Task: estimate the hybrid DFT (HSE06) result for Zn2LaAuTe4 (space group P2/m) (P = 4 GPa) (remark: doubtful: the cells may differ in a second way, such as a distortion that only some of them made, so their differences needn't come from the stated change).
Answer: density of states N(E) averaged over approximately E_F ± 0.2 eV 0.052 states/eV per atom

Q: What does SevenNet-0 (machine-learned potential) give for RuCo3Ni2 (space group Amm2) (remark: without LO-TO splitting)?
A: The ω_max(Γ) is 258 cm^-1.

Q: What does SCAN give for C6H3F3 (space group C2/c)?
A: The calculated band gap E_g is 4.70 eV.

Q: What does B3LYP give for chalcopyrite zinc silicon diarsenide (+3.6% uniaxial deformation along [001])?
A: The calculated minimum direct band gap is 2.138 eV.
As measured, unstrained ZnSiAs2 (chalcopyrite, I-42d) has a smallest direct gap of 2.13 eV (300 K, A transition, pseudodirect material).

Q: What does GFN1-xTB (tight binding) give for W2SSe3 (space group P3m1)?
A: The single-crystal elastic constant C33 is 77.17 GPa, the single-crystal elastic constant C44 is 16.85 GPa and the Poisson's ratio from the Hill-averaged bulk and shear moduli is 0.214.

Task: estimate the hybrid DFT (HSE06) result for rh-diindium trioxide (-4.5% uniaxial deformation along [1-100]).
Answer: calculated minimum direct band gap 2.715 eV, energy relative to the unstrained structure 17.33 meV atom⁻¹ and axial stress under uniaxial loading (tensile positive) -9.431 GPa
When unstrained In2O3 (Ia-3) is measured, the optical gap is 3.7 eV (roughly, the onset of strong absorption, above a weak onset, at an unstated temperature).

Task: estimate the DFT (r2SCAN) result for NiAs-type MgTe (space group P63/mmc) (+1% uniaxial strain along [1-100]).
Answer: atomic volume 26.4 Å³/atom
As measured, unstrained MgTe (P63mc) has a volume of 32.42 Å³/atom (diffraction).

Task: estimate the optB88-vdW result for Fe2Ni9Ge (space group P4/mmm).
Answer: net magnetic moment μ 0.81 μ_B/atom

Q: What does TASK give for TiNbMn4 (space group F-43m) (remark: doubtful)?
A: The density of states N(E) averaged over approximately E_F ± 0.2 eV is 0.606 states/eV per atom, the spin polarisation in the vicinity of the Fermi level is -50.56 % and the largest atomic spin magnetic moment is 3.192 Bohr magnetons.

Q: What does HSE06+D3 give for xenon (space group P63/mmc) (P = 4 GPa)?
A: The density is 5.074 g cm⁻³, the average nearest-neighbor distance is 3.931 Å and the minimum pair distance r_min around Xe sites is 3.931 Å.
Experiment gives Xe (solid, Fm-3m) at ambient pressure a density of 3.6 g/cm³.

Q: What does hybrid DFT (HSE06) give for In2Ga2SbTe3 (space group Imm2) (in the Al2In2SbTe3 lattice)?
A: The density of states N(E) averaged over approximately E_F ± 0.2 eV is 0.276 states/eV per atom.

Task: estimate the MACE-MPA-0 (machine-learned potential) result for Sc3S (space group Cmcm) (+1.5% uniaxial deformation along [010]).
Answer: atomic volume 20.4 Å³/atom

Task: estimate the DFT (r2SCAN) result for Hf4N3 (space group C2/m).
Answer: density of states N(E) averaged over approximately E_F ± 0.2 eV 0.344 states/eV per atom, G_H 126.7 GPa, VRH Young's modulus 321.7 GPa, Poisson's ratio from the Hill-averaged bulk and shear moduli 0.269, polycrystalline longitudinal sound velocity 5.437 km/s and aggregate shear-wave velocity V_S 3.055 km/s

Task: estimate the hybrid DFT (HSE06) result for AuGaS2 (space group I-42d) (remark: doubtful: two programs disagree under PBEsol).
Answer: atomic volume 21.2 Å³/atom

Q: What does vdW-DF-cx+U give for CaTiSeO6 (space group P-31c) (remark: doubtful: it includes the strain energy of another functional's geometry)?
A: The energy difference ΔE with respect to the P312 ordered configuration is -3.680 meV atom⁻¹.

Q: What does DFT (PBEsol) give for Ir5CoAl4 (space group P4/mmm)?
A: The density of states N(E) averaged over approximately E_F ± 0.2 eV is 0.525 states/eV per atom, the spin polarisation in the vicinity of the Fermi level is -58.71 %, the largest atomic spin magnetic moment is 1.970 Bohr magnetons, the MAE (positive for easy axis) is 0.301 meV atom⁻¹, the magnetocrystalline anisotropy energy density (positive for an easy axis) is 3.643 MJ/m³ and the orbital magnetic moment of the most magnetic element is 0.026 Bohr magnetons.

Task: estimate the DFT (r2SCAN) result for BaSrRu2O6 (space group P63/mmc).
Answer: lattice constant a 5.678 Å, c lattice constant 9.375 Å, density 6.636 g cm⁻³, average nearest-neighbor distance 2.155 Å, minimum first-shell coordination distance d_min of O 1.978 Å and longest center-to-vertex distance in the O coordination polyhedron 1.994 Å

Task: estimate the DFT (PBEsol) result for Hf4MoWPb2 (space group P4/mmm) (+3% biaxial strain in the (100) plane).
Answer: atomic volume 20.5 Å³/atom

Q: What does r2SCAN+rVV10 give for chromium heminitride (space group P42/mnm)?
A: The formation energy from the elements is -0.23 eV/atom.
Measurements on Cr2N (P-31m) find a formation enthalpy of -25.2 kcal/mol (298 K).

Q: What does hybrid DFT (HSE06) give for PbHgS2 (space group P4/mmm)?
A: The density of states N(E) averaged over approximately E_F ± 0.2 eV is 0.156 states/eV per atom and the ⟨v_F⟩ is 8.542 10⁵ m/s.

Q: What does DFT (r2SCAN) give for Mo4Ir (space group I4/m)?
A: The calculated band gap E_g is 0.00 eV.

Q: What does PET-OMAD-S+D3(BJ) (machine-learned potential) give for C32H16O6 (space group P21/c) (P = 2 GPa)?
A: The lowest zone-centre optic mode frequency (negative when imaginary) is 20.72 cm^-1.

Task: estimate the DFT (PBEsol) result for uranium diarsenide (space group Pnma) (under biaxial strain of +1.2% in the (100) plane).
Answer: longest center-to-vertex distance in the As coordination polyhedron 3.065 Å and strain perpendicular to the (100) plane -1.564 %

Q: What does DFT (PBEsol) give for praseodymium orthogallate (space group Pm-3m)?
A: The formation energy from the elements is -2.62 eV/atom.

Q: What does rev-vdW-DF2 give for Cu2MoCl6 (space group R-3)?
A: The formation energy from the elements is -0.82 eV/atom.

Task: estimate the rVV10 result for CH7P7O4 (space group Pc) (under biaxial strain of -1% in the (100) plane).
Answer: electron band mass 2.73 m_0

Task: estimate the AM05 result for Ba4Mg3Li (space group P4/mmm).
Answer: atomic volume 40.4 Å³/atom

Q: What does hybrid DFT (HSE06) give for diiron triselenide (space group R-3) (in the Fe2S3 lattice)?
A: The density of states N(E) averaged over approximately E_F ± 0.2 eV is 0.348 states/eV per atom.

Task: estimate the hybrid DFT (HSE06) result for Nb2AlSn3 (space group Fdd2).
Answer: calculated band gap E_g 0.00 eV

Q: What does hybrid DFT (HSE06) give for KTlI2 (space group R-3m) (P = 4 GPa)?
A: The atomic volume is 37.3 Å³/atom.

Q: What does hybrid DFT (HSE06) give for PbMgSSe (space group R-3m)?
A: The lattice constant a is 4.004 Å, the c lattice constant is 40.20 Å, the density is 6.116 g cm⁻³ and the average nearest-neighbor distance is 2.808 Å.

Task: estimate the r2SCAN+D3(BJ) result for C10H10F6IN2P (space group C2/m) (remark: doubtful).
Answer: harmonic average of the effective mass of holes over crystal directions 1.662 m_0